Computed values

Pb₂TiSnO₆ in #123 | DFT (r2SCAN) | computed band-gap energy 2.20 eV
ScReC₂ in #194 | MS2 | density of electronic states g(E) within roughly 0.2 eV on either side of the Fermi level 0.053 states/eV per atom
CuInW₂O₈ in #15, +2.4% (100) biaxial strain | DFT-PBEsol (remark: doubtful) | electron band mass 1.59 m0
L12 MnZn₃ | DFT (r2SCAN) (remark: not the ground state) | total magnetic moment per atom 0.82 μ_B/atom
PtPdTe₄ in #12, -0.8% (001) biaxial strain | DFT-PBEsol | longest center-to-vertex distance in the Pd coordination polyhedron 2.704 angstrom | out-of-plane strain ε_⊥ for the (001) orientation 0.825 %
RuCoSi₄ in #166, at a pressure of 3 GPa | DFT-PBEsol | atomic volume 13.4 A^3/atom
Co₂Cu in #164, +1.5% (0001) biaxial strain | DFT-PBEsol | atomic volume 10.9 A^3/atom
zinc-blende gallium(III) antimonide | RPBE | formation energy from the elements -0.20 eV per atom [expt.: formation enthalpy = -41.9 kJ/mol]